Computed values

Formula	Symmetry	Case	Method	Remark	Result	experiment
TiS	Pnma	on the lattice of TiSe	r²SCAN	-	density of states within about 0.4 eV of the Fermi energy 0.584 states/eV per atom; highest Γ-point phonon frequency of the simulation cell 328.2 cm⁻¹	-
rhombohedral gallium oxide (Ga2O3)	R-3	-	r²SCAN+D3(BJ)	-	volume 10.1 Å3/atom	Ga2O3 (C2/m): volume 10.44 Å³/atom (273 K, diffraction)
CaIr2Ge2	I4/mmm	-	HSE	-	calculated E_gap 0.00 eV	-
tetragonal Hf2Nb2Zn	I4/mmm	-	optB86b-vdW	-	volume 18.6 Å3/atom	-
tetragonal Ba2ZrS2Se2	I4/mmm	-	TASK	doubtful	electron effective mass m* 0.31 m_e	-
anti-ThCr2Si2-type Gd2BiO2	-	+0.5% uniaxial strain along [001]	GGA-PBEsol	-	lattice parameter a 3.867 Å; lattice constant c 13.56 Å; crystal density 9.100 g/cm^3; nearest-neighbor distance averaged over all atoms 2.503 Å; shortest Gd–X distance (X in the first shell) 2.243 Å; longest Gd bond length in the first coordination shell 2.243 Å	unstrained Gd2BiO2 (I4/mmm): a = 3.918 Å (powder)
Ba2AuAlO4	P4/mmm	-	GGA-PBEsol	-	elastic stiffness c33 189.3 GPa; elastic stiffness c44 27.88 GPa; median ħω of optical transitions 7.068 eV; ν_VRH 0.319; longitudinal acoustic velocity (polycrystalline average) 4.680 km s⁻¹; polycrystalline shear wave velocity 2.414 km s⁻¹	-
tetragonal CdAu2Al	P4/mmm	-	r²SCAN	-	ρph(300 K) in the ab plane 11.61 μΩ-cm; ρc (phonon-limited, 300 K) 12.39 μΩ-cm; e-ph coupling constant 0.609; conduction-electron mean free path at 300 K 10.34 nm	-
hexagonal HfNiP	P63/mmc	-	GGA-PBEsol	-	ΔEf -1.16 eV atom⁻¹	-
BeHgMg2S4	R3m	-	SevenNet-l3i5 (machine-learned potential)	-	ΔEf -0.91 eV atom⁻¹	-
hexagonal YAlCO	P63mc	-	SCAN	-	calculated E_gap 1.66 eV	-
tetragonal Sr4AsBiO	I4mm	on the lattice of Sr4SbBiO	r²SCAN	without LO-TO splitting	highest-frequency Γ mode without LO–TO splitting 299 cm⁻¹	-
monoclinic La6N4TeS	C2/m	-	LDA	-	ΔEf -1.69 eV atom⁻¹	-
tetragonal Ga2Al2B3P7	I-4m2	-	GGA-PBEsol	doubtful	average high-frequency dielectric constant 10.45; mean κ_lat (T = 300 K) 42.77 W/m-K; κ_lat ⊥ c at 300 K 53.14 W/m-K; isotropic average of the lattice thermal conductivity tensor at 300 K in the absence of isotopic disorder 44.59 W/m-K; n_avg (long-wavelength limit, mean over directions) 3.233	-
rhombohedral SrYB2O6	R-3	-	WC	without LO-TO splitting	highest-frequency Γ mode without LO–TO splitting 1238 cm⁻¹	-
epsilon1-copper germanide	Pmmn	+1.5% biaxial strain in the (001) plane	r²SCAN+SOC	-	volume 12.5 Å3/atom	-